## monoclinic GeP in C2/m
r²SCAN+D4 results
calculated band gap: 0.79 eV
experimental value: band gap 0.9 eV

## ZnAl2S4 in R3m
HSE06 hybrid DFT results
calculated band gap: 0.85 eV
experimental value: ZnAl2S4 (spinel, Fd-3m): band gap 3.42 eV

## monocalcium aluminate in P2/c
r2SCAN meta-GGA results
calculated band gap: 5.35 eV

## sodium chloride
HSE06 hybrid DFT results
calculated band gap: 6.45 eV
experimental value: band gap 8.75 eV (at an uncertain temperature)

## RbNaMoO4 in Cc
r²SCANh results
calculated band gap: 6.14 eV

## Rb2LiVO4 in Fddd
r2SCAN meta-GGA results
calculated band gap: 4.33 eV
experimental value: Rb2LiVO4 (Cmc21): optical gap 3.8 eV (at an unstated temperature, by diffuse reflectance, on a polycrystalline sample)

## ClGdO4W in C2/m
r2SCAN meta-GGA results
calculated band gap: 3.69 eV

## Br6CaCs2Y in P-3m1
HSE06 hybrid DFT results
calculated band gap: 1.41 eV

## hexagonal perovskite barium nickelate
HSE06 hybrid DFT results
calculated band gap: 3.26 eV

## As2CsNiRb in Cmcm
HSE06 hybrid DFT results
calculated band gap: 1.70 eV

## As4GeSe in P3m1
HSE06 hybrid DFT results
calculated band gap: 0.00 eV

## MnP-type ruthenium monophosphide
HSE06 hybrid DFT results
calculated band gap: 0.00 eV

## Cs5F11Ni2Rb2 in I4mm
r²SCAN+U results
calculated band gap: 4.99 eV

## I in Cmcm
rev-vdW-DF2 results
calculated band gap: 0.93 eV
experimental value: I (Cmce): band gap 1.3 eV

## Cd2Fe2Mn5S10 in P1
r²SCAN+rVV10 results
calculated band gap: 1.18 eV

## MoO6Sb2 in Pc, nonmagnetic calculation
r²SCANh results
calculated band gap: 2.72 eV